First-principles data

[DFT-PBEsol] IrNiPd4 (space group Amm2), -0.75% biaxial strain in the (001) plane: volume = 14 Å³/atom
[rMS-RPBEl] B2 PdAl, under uniaxial strain of -0.5% in the [111] direction: volume = 14 Å³/atom
[DFT-r2SCAN] BeHg2Se2Te (space group P3m1, no. 156): volume = 27 Å³/atom
[DFT-PBEsol] 6H-ZnS, under uniaxial strain of +1.5% in the [11-20] direction: volume = 19 Å³/atom; vs lab value: unstrained ZnS (8-layer polytype, P63mc): volume 19.71 Å³/atom (diffraction)
[PET-OMat-S (machine-learned potential)] zinc-blende AlSb: volume = 30 Å³/atom; vs lab value: volume 28.86 Å³/atom (diffraction)
[DFT-PBEsol] Na2MnTeO6 (space group R3, no. 146), NSP calculation: volume = 12 Å³/atom
[rev-vdW-DF2] In3AlN3Sb (space group P3m1, no. 156): volume = 18 Å³/atom
[DFT-r2SCAN] Ge4S2SeTe (space group R3m), R3m order with 20% unlike pairs: volume = 23 Å³/atom